Calculated properties

| Compound | Space group | Case | experimental value | Method | Remark | Result |
|---|---|---|---|---|---|---|
| Ta2WMo3 | Amm2 | - | - | r2SCAN | - | formation energy -0.1 eV/atom |
| Hf8Co2MgAg | I4/mmm | - | - | PBEsol | - | density of states within about 0.4 eV of the Fermi level 0.711 states/eV per atom; spin polarisation near the Fermi level -5.75 %; shear modulus (Hill average) 54.31 GPa; Young's modulus (Hill average) 141.1 GPa; highest zone-centre vibration of the computed cell 282.6 cm⁻¹; energy of mixing from Hf4CoAg and Hf4CoMg in the P4/mmm structure 2.303 meV/atom |
| RbSrH2F | P4/mmm | - | - | r²SCAN+D3(BJ) | - | volume 21 Å³/atom |
| ScPt2Zn3 | P6/mmm | +0.5% biaxial strain in the (0001) plane | - | WC | - | density of states within about 0.2 eV of the Fermi level 0.553 states/eV per atom |
| Al3GaC2O2 | Fmm2 | uniaxially strained by +1.6% along [010], zero transverse strain | - | r²SCAN+SOC | - | energy relative to the unstrained cell 2.604 meV/atom; uniaxial stress, positive in tension 4.482 GPa |
| MgTiAgIn | P4mm | - | - | r2SCAN | - | resistivity from phonons at 300 K (in the basal plane) 25.57 μΩ cm; resistivity from phonons at 300 K (along c) 22.75 μΩ cm; electron-phonon coupling constant λ 0.332; electrons' mean free path at 300 K 6.102 nm |
| Ba2CaTaSe6 | C2/m | - | - | OFR2 | - | formation energy -1.5 eV/atom |
| YNi2Zn | R-3m | - | - | PBEsol | - | elastic Debye temperature 322.4 K |
| HfTi4Se10 | P-3m1 | lattice fixed to that of HfZr4Se10 | - | rVV10 | - | density of states within about 0.4 eV of the Fermi level 0.565 states/eV per atom |
| VNbRh6 | P4/mmm | - | - | PBEsol | - | elastic constant C33 447.3 GPa; elastic constant C44 209.1 GPa; Poisson's ratio (Hill average) 0.252; longitudinal speed of sound in a polycrystal 6.660 km/s; transverse speed of sound in a polycrystal 3.834 km/s; elastic Debye temperature 529.2 K |
| SnAs3 | Pmm2 | - | - | r²SCAN+SOC | - | density of states within about 0.4 eV of the Fermi level 0.359 states/eV per atom |
| Ni5SiAs | P4/mmm | - | - | AM05 | - | density of states within about 0.2 eV of the Fermi level 0.556 states/eV per atom |
| Ca2V2O7 | P-1 | - | band gap = 2.67 eV (powder, UV-visible absorption edge) | rev-vdW-DF2 | - | calculated smallest direct gap 2.859 eV |
| LuZrSbO6 | P312 | - | - | SevenNet-0 (machine-learned potential) | - | volume 13 Å³/atom |
| BeZnSe2 | Cm | - | - | r2SCAN | - | mean distance from Se to its 4 nearest neighbours 2.347 Å |
| Cd5Sn3Se8 | R-3m | - | - | LDA | doubtful: it includes the strain energy of another functional's geometry | formation energy -0.4 eV/atom |